ordered Hf0.5Ti0.5TaN2 [No. 10] by PBE (remark: doubtful: it includes the strain energy of another functional's geometry) => formation enthalpy -1.27 eV per atom
WSSe [P3m1] by PET-OMat-S+D3(BJ) (machine-learned potential) => volume 18.7 Å^3/atom
CuVCl2F [No. 12] by optB88-vdW+U => total magnetic moment per atom 0.00 Bohr magnetons per atom
hexagonal-diamond Ge [No. 194], -1.5% uniaxial strain along [11-20] by PET-OMAD-S (machine-learned potential) => total energy per atom referenced to zero strain 1.910 meV atom⁻¹, uniaxial stress σ (positive in tension) -1.782 GPa
Al4Pd4ZrSr [No. 99] by MACE-MPA-0 (machine-learned potential) => formation enthalpy -0.71 eV per atom
TaNbO5 [C2/m], at 3 GPa by PBEsol => distance from O to its farthest first-shell neighbor 2.156 Å, ΔV/V -1.336 %
InYSi2O7 [No. 5] by PBEsol => formation enthalpy -2.84 eV per atom
cubic SrTiO3 [Pm-3m], +3% biaxial strain in the (001) plane, other dimensions held by PBE => ⟨ε_∞⟩ 6.336; vs lab value: unstrained SrTiO3 (cubic perovskite, Pm-3m): electronic permittivity = 5.1 (single crystal, ellipsometry)